Computed values

crystal & space group & system & experiment & theory & V/N [Å³/atom] \\
\hline
PtNb$_{3}$S$_{8}$ & P$\bar{3}$m1, trigonal & - & - & r2SCAN+D3(BJ) & 19.3 \\
C$_{26}$H$_{26}$F$_{2}$N$_{2}$S$_{3}$ & P$\bar{1}$, triclinic & - & - & rVV10 & 10.4 \\
Ga$_{5}$In$_{2}$P$_{7}$ & R3m, rhombohedral & +4.5% uniaxial strain parallel to [0001] & - & r²SCAN & 22.4 \\
NbW3Se7Te & P3m1 & - & - & r2SCAN+D3(BJ) & 21.5 \\
gamma-titanium aluminide & - & -0.5% uniaxial strain parallel to [001] & - & EAM (force field) & 16.7 \\
ordered Sc$_{0.5}$In$_{0.25}$Al$_{0.25}$N & Cm, monoclinic & - & - & PET-OMAD-S+D3(BJ) (machine-learned potential) & 10.6 \\
CoNiIn12 & I4/mmm & - & - & GGA-PBEsol & 22.6 \\
CoAl$_{7}$MoTa$_{2}$ & Cm, monoclinic & - & - & r²SCAN & 15.0 \\
33R-silicon carbide & R3m, rhombohedral & at p = 8 GPa & SiC (P3m1) at ambient pressure: volume 10.35 Å³/atom (diffraction) & PET-OMAD-S (machine-learned potential) & 10.0 \\
MnNbTa & Imma, orthorhombic & - & - & GGA-PBEsol & 15.5 \\
TaHfCrC$_{3}$ & Imm2, orthorhombic & - & - & GGA-PBEsol & 10.7 \\
In$_{5}$N$_{2}$As$_{2}$Sb & R3m, rhombohedral & +2% uniaxial strain parallel to [0001] & - & PET-MAD-S 1.6 (machine-learned potential) & 24.0 \\